Computed values

Task: estimate the DFT (PBEsol) result for Cd3STe2 (P-3m1) (on the lattice of Ca3STe2).
Answer: N(E) within ~0.2 eV of EF 0.395 states/eV per atom

Q: What does PET-OMat-S (machine-learned potential) give for Ru3Ti2P2 (R3m, rhombohedral)?
A: The lowest zone-center optical phonon frequency (negative if imaginary) is 129.2 1/cm.

Q: What does DFT (LDA) give for H4SnP2F2 (C2/m, monoclinic) (under biaxial strain of -2% in the (001) plane)?
A: The mean atomic volume is 13 Å3/atom.

Q: What does DFT (LDA) give for AgTiZr (I4mm, tetragonal)?
A: The lowest zone-center optical phonon frequency (negative if imaginary) is 132.4 1/cm.

Q: What does DFT (r2SCAN) give for Ni2ZrSi2 (I4/mmm, tetragonal)?
A: The a-axis lattice constant is 3.751 Å, the cell length c is 9.642 Å, the calculated density is 6.484 g/cm³ and the average nearest-neighbor distance ⟨dNN⟩ is 2.381 Å.
In the lab, it shows a = 3.75, c = 9.68 Å (diffraction).

Q: What does HISS+SOC give for Ba2RbO6At (R-3, rhombohedral)?
A: The mean atomic volume is 18 Å3/atom.

Task: estimate the r²SCAN-L result for BaSrCa2Pt (P4/mmm).
Answer: N(E) within ~0.2 eV of EF 0.735 states/eV per atom

Q: What does PET-MAD-S 1.6 (machine-learned potential) give for GaY2Ge (Amm2, orthorhombic) (remark: without LO-TO splitting)?
A: The top zone-centre optical mode is 191 1/cm.

Task: estimate the DFT (PBEsol) result for La2Y2PSbBi2 (P2/m, monoclinic).
Answer: N(E) within ~0.4 eV of EF 0.235 states/eV per atom

Task: estimate the DFT (PBEsol) result for CdNaCsTe2 (I-4m2, tetragonal).
Answer: single-crystal elastic constant C13 10.72 GPa, single-crystal elastic constant C33 25.95 GPa, single-crystal elastic constant C44 8.72 GPa, polycrystalline Poisson's ratio ν (Hill average) 0.261, longitudinal sound velocity vl (polycrystalline) 2.535 km s⁻¹ and aggregate shear-wave velocity VS 1.442 km s⁻¹

Q: What does DFT (PBEsol) give for Al2GaHf (P4/mmm, tetragonal)?
A: The intrinsic resistivity at 300 K is 10 μΩ·cm.

Q: What does SevenNet-0 (machine-learned potential) give for PbMn3 (Pm-3m, cubic) (remark: not the ground state)?
A: The bulk modulus K is 78 GPa.

Task: estimate the DFT (LDA) result for ZnMgSSe (P63mc, hexagonal).
Answer: mean atomic volume 22 Å3/atom

Task: estimate the vdW-DF result for Sn2ZrS3Se3 (P3m1, trigonal) (remark: doubtful: it includes the strain energy of another functional's geometry).
Answer: formation enthalpy -0.7 eV per atom

Task: estimate the DFT (r2SCAN) result for Sr2ZnO3 (Pnma) (-1% biaxial strain in the (100) plane).
Answer: total (electronic + ionic) dielectric constant 13

Task: estimate the DFT (PBEsol) result for SnZnAg2 (I-4m2, tetragonal).
Answer: ρ0λ averaged over transport directions 9.471 10⁻¹⁶ Ω m², resistivity–mean free path product in the basal plane 9.384 10⁻¹⁶ Ω m², polycrystalline Poisson's ratio ν (Hill average) 0.445, longitudinal sound velocity vl (polycrystalline) 3.346 km s⁻¹, aggregate shear-wave velocity VS 1.054 km s⁻¹ and Debye temperature from elastic wave velocities 136.6 K

Task: estimate the mBEEF result for Pt2CuAl (P4/mmm).
Answer: N(E) within ~0.4 eV of EF 0.204 states/eV per atom

Task: estimate the DFT (PBEsol) result for Li2GeSe3 (Imm2, orthorhombic) (remark: doubtful).
Answer: total (electronic + ionic) dielectric constant 9

Task: estimate the DFT (r2SCAN) result for CoMn3La2Ge4 (C222, orthorhombic).
Answer: mean atomic volume 19 Å3/atom

Task: estimate the r²SCAN+rVV10 result for Cd3MgSeTe2S (Pm, monoclinic).
Answer: mean atomic volume 30 Å3/atom

Q: What does DFT (r2SCAN) give for Be2Zn2SeS3 (C2)?
A: The calculated density is 3.842 g/cm³, the average nearest-neighbor distance ⟨dNN⟩ is 2.187 Å, the a-axis lattice constant is 11.48 Å, the cell length b is 5.219 Å, the cell length c is 5.226 Å and the lattice angle β of the conventional cell is 116.6 °.

Q: What does DFT (PBEsol) give for In2SrBa2AsP3 (Cm, monoclinic)?
A: The modulus of rigidity (Hill average) is 23.56 GPa, the Hill-averaged Young's modulus is 59.91 GPa, the highest Gamma-point phonon wavenumber of the calculated cell is 290.4 1/cm, the ΔH_mix relative to Ba2SrIn2As4 (C2/m) and Ba2SrIn2P4 (C2/m) is 4.580 meV per atom, the polycrystalline Poisson's ratio ν (Hill average) is 0.271 and the longitudinal sound velocity vl (polycrystalline) is 3.845 km s⁻¹.

Task: estimate the DFT (r2SCAN) result for AlGa4P3As2 (R3m, rhombohedral) (remark: doubtful).
Answer: electron band mass 0.20 m₀

Task: estimate the DFT (r2SCAN) result for divanadium hydride (I41/amd, tetragonal).
Answer: formation enthalpy -0.2 eV per atom

Task: estimate the hybrid DFT (HSE06) result for MoVP2 (Pmc21, orthorhombic).
Answer: calculated band-gap energy 0.0 eV

Task: estimate the PET-OMAD-S+D3(BJ) (machine-learned potential) result for MoW3S3Se5 (P3m1, trigonal) (under biaxial strain of +2% in the (0001) plane) (remark: without LO-TO splitting).
Answer: top zone-centre optical mode 409 1/cm

Q: What does MACE-MPA-0 (machine-learned potential) give for Y4GaInP6 (Cm, monoclinic) (remark: doubtful: the cell is unstable against strain in DFT)?
A: The modulus of rigidity (Hill average) is 19.01 GPa, the Hill-averaged Young's modulus is 51.58 GPa, the polycrystalline Poisson's ratio ν (Hill average) is 0.356, the longitudinal sound velocity vl (polycrystalline) is 4.733 km s⁻¹, the aggregate shear-wave velocity VS is 2.236 km s⁻¹ and the Debye temperature from elastic wave velocities is 251.5 K.

Q: What does DFT (PBEsol) give for Al2SSe2 (Imm2, orthorhombic) (remark: without LO-TO splitting)?
A: The top zone-centre optical mode is 477 1/cm.

Task: estimate the DD-r²SCANH result for ilmenite zinc metastannate (biaxially strained by +3% in the (0001) plane, cell otherwise fixed).
Answer: calculated lowest direct band-gap energy E_dir 3.941 eV
As measured, unstrained ZnSnO3 (R-3) has a band gap of 3.7 eV (powder, optical absorption).

Task: estimate the hybrid DFT (HSE06) result for GeHfO4 (Cmmm, orthorhombic).
Answer: calculated band-gap energy 3.4 eV

Q: What does PET-OMAD-S (machine-learned potential) give for Zn6InZr2 (P6/mmm, hexagonal)?
A: The modulus of rigidity (Hill average) is 36.07 GPa, the Hill-averaged Young's modulus is 95.05 GPa, the single-crystal elastic constant C11 is 157.5 GPa, the single-crystal elastic constant C12 is 59.58 GPa, the single-crystal elastic constant C13 is 71.69 GPa and the single-crystal elastic constant C33 is 89.64 GPa.

Task: estimate the hybrid DFT (HSE06) result for Ga2AgNi2 (P-3m1, trigonal) (cell parameters taken from Pt2AgGa2).
Answer: N(E) within ~0.2 eV of EF 0.385 states/eV per atom